HSE06 with spin-orbit coupling where it matters, over all directions gives ZnBe2Te3 (Cmc21) a mean electron effective mass of 0.46 m_e.
When Be2SiO4 (R-3) is measured, the band gap is 8.5 eV (single crystal, 300 K, estimate from VUV reflection and luminescence excitation spectra). HSE06 gives Be₂SiO₄ (I-4) a computed least direct gap of 8.30 eV.
anisotropic Eliashberg theory in r2SCAN predicts that Cu₄AgBe₃ (P4/mmm) (spin-orbit: if heavy) has a superconducting temperature by anisotropic Eliashberg theory in r2SCAN, with any correction for spin-orbit coupling of 0.0 K.
Boltzmann equation in PET-OMat, on a structure that the potential relaxed and DFT didn't predicts that FeIn₃O₆ (Ia-3) (temperature: 300, grain: 50) has a mean lattice thermal conductivity in grains of 50 nm at 300 K by the Boltzmann equation in a learned potential of 3.47 W/(m K).